Calculated properties

When niobium diselenide in P6<sub>3</sub>mc, no. 186 (-1% uniaxial strain along [11-20]) is calculated with r2SCAN+D3(BJ), the V/N is 22 Å³/atom. In experiments on unstrained NbSe2 (P-6m2), the volume is 22.24 Å³/atom (diffraction).